Calculated properties

At the PBEsol level, an anatase cell of 8 TiO₂ units in which lutetium replaces 2 of the titanium atoms and 1 oxygen atom is missing (relaxed to zero stress, lowest-energy configuration sampled, SG P1, axes as in ideal anatase, a ≤ b) (remark: not checked against measurements; the anatase cell is probably only metastable; the anatase cell is partly reconstructed) shows a unit-cell edge length a of 3.574 Å, a unit cell parameter b of 3.760 Å, a c lattice parameter of 10.471 Å, a volume per formula unit of 35.04 Å^3 and a maximum deviation of the cell angles from 90° of 3.9 °.

At the r²SCAN+rVV10 level, layered h-AlN (constrained flat) doped with 8.33 cat.% Hf and with C on 8.33% of the anion sites (0 GPa, Al₄₄Hf₄C₄N₄₄ quasirandom supercell, single configuration) (remark: not checked against measurements) shows a unit-cell edge length a of 3.334 Å and a c-axis lattice constant of 4.237 Å.

According to r²SCAN+rVV10, wurtzite GaN with 18.8% Mg on the cation sublattice compensated by V_N on 6.25% of N sites (0 GPa, Ga₃₉Mg₉N₄₅ quasirandom supercell, single configuration) (remark: not checked against measurements) has a unit-cell edge length a of 3.235 Å and a c-axis lattice constant of 5.215 Å.

According to r2SCAN, Lu-doped layered hexagonal Ga₀.₇₅Sc₀.₂₅N (16.7% of cation sites, layers held flat) (0 GPa, Ga₂₈Sc₁₂Lu₈N₄₈ quasirandom supercell, single configuration) (remark: not checked against measurements) has a unit-cell edge length a of 3.517 Å and a c-axis lattice constant of 4.620 Å.

According to PBEsol, anatase TiO2 ((112) film at +2% biaxial strain, space group C2/c, the ideal anatase cell's axes a ≤ b) (remark: not checked against measurements) has a unit-cell edge length a of 3.780 Å, a unit cell parameter b of 3.780 Å, a c lattice parameter of 9.668 Å, a volume per formula unit of 34.49 Å^3 and a maximum deviation of the cell angles from 90° of 2.0 °.

At the PBEsol level, anatase TiO2 with 1 Y for Ti and 1 interstitial H in 8 formula units (lowest arrangement found, stress-free, space group P1, the ideal anatase cell's axes a ≤ b) (remark: not checked against measurements) shows a unit-cell edge length a of 3.766 Å, a unit cell parameter b of 3.800 Å, a c lattice parameter of 10.081 Å, a volume per formula unit of 36.06 Å^3 and a maximum deviation of the cell angles from 90° of 0.7 °.

According to PBEsol, polar orthorhombic (Pca21) Hf0.5Zr0.5O2 ((011) film at -1% biaxial strain, one quasi-random Hf16Zr16O64 cell) (remark: not checked against measurements) has a unit-cell edge length a of 5.190 Å, a b-axis lattice parameter of 5.037 Å and a c-axis lattice constant of 5.051 Å.

According to HSE06, Pca2₁ ZrO₂ with Ge on 12.5% of the cation sites, clustered on neighbouring sites (Zr₂₈Ge₄O₆₄ supercell, zero stress) (remark: not checked against measurements) has a unit-cell edge length a of 5.321 Å, a b-axis lattice parameter of 4.996 Å and a c-axis lattice constant of 5.049 Å.

At the RPBE level, Ni₂LaSi in R3̄m, no. 166 shows a unit-cell parameter a referred to hexagonal axes of 4.057 Å and a lattice parameter c (hexagonal setting) of 15.243 Å.

At the PBEsol level, wurtzite Al₀.₆₇Sc₀.₃₃N with 6.25% Mg on the cation sublattice compensated by V_N on 2.08% of N sites (0 GPa, Al₂₉Sc₁₆Mg₃N₄₇ quasirandom supercell, single configuration) (remark: not checked against measurements) shows a unit-cell edge length a of 3.297 Å and a c-axis lattice constant of 4.954 Å.

According to r2SCAN, zinc blende AlN with Zr on 12.5% of the cation sites and compensating vacancies on 4.17% of the cation sites (stress-free, one quasi-random Al40Zr6N48 cell) (remark: not checked against measurements) has a unit-cell edge length a of 4.440 Å.

At the r2SCAN level, CaF₂ in Fm3̄m, no. 225 (cubic fluorite phase) shows a lattice parameter along the a axis of 5.435 Å. As measured, it has a = 5.464 Å (298 K).

According to LDA, polar o-phase (Pca21) Hf₀.₅Zr₀.₅O₂ containing uncompensated O vacancies at a site concentration of 3.12% ((111) film, 0% biaxial strain, one Hf₁₆Zr₁₆O₆₂ SQS) (remark: not checked against measurements) has a unit-cell edge length a of 5.195 Å, a b-axis lattice parameter of 5.002 Å and a c-axis lattice constant of 4.989 Å.

According to r2SCAN, Gd-doped wurtzite AlN with Gd on 8.33% of cation sites ((0001) film, -3% biaxial strain, one Al₄₄Gd₄N₄₈ SQS) (remark: not checked against measurements) has a unit-cell edge length a of 3.077 Å and a c-axis lattice constant of 5.142 Å.

At the PBEsol level, ZrO₂ (Pca2₁) doped with Ti at 6.25% of the cation sublattice ((001) film, +2% biaxial strain, one Zr₃₀Ti₂O₆₄ SQS) (remark: not checked against measurements) shows a unit-cell edge length a of 5.354 Å, a b-axis lattice parameter of 5.131 Å and a c-axis lattice constant of 5.005 Å.

At the PBEsol level, AlTiCu₂ in Fm3̄m, no. 225 shows a lattice parameter along the a axis of 5.957 Å. When it is measured, a = 6.024 Å.